Simulation summary

formula & space group & case & expt. & functional & remark & result \\
\hline
hexagonal perovskite Ba5Nb4O15 & - & point defect Co_Nb (3-fold site), site fraction 1/4 & - & DFT (LDA) & - & net spin magnetisation per cell 2 Bohr magnetons; largest local spin magnetic moment μ_spin 1.135 Bohr magnetons \\
HfZrPd12In2 & I4/mmm & - & - & DFT (r2SCAN) & - & volume 15.9 Å^3/atom \\
Sb2S3 & P21/c & As substituting for Sb (site 1 of 2), 1 in 16 & undoped Sb2S3 (orthorhombic, Pnma): band gap 1.7 eV (300 K) & DD-r2SCANH & - & computed largest energy gap near the Fermi level 2.483 eV; computed HOMO-LUMO gap 2.483 eV \\
AuBi2As & - & (11-20) thin film, approximately 10 Å thick, indexed in the ordered unit cell, with Ag on the outermost Au sites & - & DFT (PBEsol) & - & computed band gap 0.00 eV \\
CrPS3Te & No. 12 & - & - & rVV10 & without LO-TO splitting & top zone-centre optical mode 538 cm^-1 \\
ZrRhAs & No. 216 & - & - & DD-r2SCANH & - & computed band gap 1.74 eV \\
Ba5Ag2Sn & No. 69 & point defect V_Ba^{0} (site 1 of 3), 32-atom supercell & - & HISS & - & DOS near E_F (about ±0.4 eV) 0.724 states/eV per atom \\
Cd2Zn4S3Se3 & No. 6 & point defect Sb_Se (site 2 of 3), site fraction 1/6 & - & DFT (r2SCAN) & doubtful & computed largest energy gap near the Fermi level 0.530 eV \\
Ni4ZnO5 & - & (001) thin film, ~7 Å thick ({110} of the parent cubic lattice) & - & hybrid DFT (HSE06) & not the ground state; doubtful & computed band gap 0.80 eV \\
K3AlO3 & No. 12 & point defect Ge_Al, site fraction 1/4 & - & DFT (PBEsol) & - & substitution energy 4.01 eV \\
HfTaS2Se2 & No. 156 & - & - & r2SCAN+D3(BJ) & - & DOS near E_F (about ±0.4 eV) 0.336 states/eV per atom \\
L10 AuCu & - & (101) facet, film 19.9 angstroms in thickness & - & WC & doubtful: it includes the strain energy of another functional's geometry & surface formation energy 1.41 J m⁻² \\
AgAu3O6 & P1 & - & - & DFT (r2SCAN) & - & volume 13.1 Å^3/atom \\
Na5InO4 & No. 59 & - & - & hybrid DFT (HSE06) & - & computed minimum direct band gap 3.307 eV \\
Ta2Se9 & No. 2 & point defect V_Se^{0} (site 7 of 9), 44-atom supercell & - & HSE12 & - & computed largest energy gap near the Fermi level 1.569 eV; computed HOMO-LUMO gap 1.569 eV \\
Zn3WN4 & No. 31 & point defect Mo_W, site fraction 1/4 & - & DFT (r2SCAN) & - & a 6.511 Å; b-axis lattice constant 5.632 Å; lattice parameter c 5.305 Å; avg. dopant–NN distance (4 neighbors) 1.867 Å; atomic volume change ΔΩ/Ω_0 -0.165 % \\
HfNiSi & No. 166 & - & - & DFT (PBEsol) & - & heat of formation -0.61 eV/atom \\
ScTiPd3Au4 & No. 8 & - & - & PET-MAD-S 1.6 (machine-learned potential) & - & heat of formation -0.59 eV/atom \\
Ti5In2Sb & I4/mmm & neutral Sb interstitial, 32-atom cell & - & DFT (r2SCAN) & - & DOS near E_F (about ±0.4 eV) 0.792 states/eV per atom \\
WPdNi4 & No. 216 & point defect Ni_Pd^{0}, relative to the pure elements, supercell of 24 atoms & - & DFT (PBEsol) & - & formation energy E_f 0.46 eV \\
HoCuAs2 & No. 129 & - & volume 18.34 Å³/atom (diffraction) & DFT (PBEsol) & - & volume 17.9 Å^3/atom \\
β-strontium hafnium sulfide & - & - & - & hybrid DFT (HSE06) & - & computed band gap 2.32 eV \\
Sc2N & No. 186 & - & - & optB88-vdW & - & DOS near E_F (about ±0.2 eV) 0.811 states/eV per atom \\
NaIrS2 & No. 164 & (10-10) facet, film 15.7 angstroms in thickness & - & DFT (r2SCAN) & - & surface formation energy 0.92 J m⁻² \\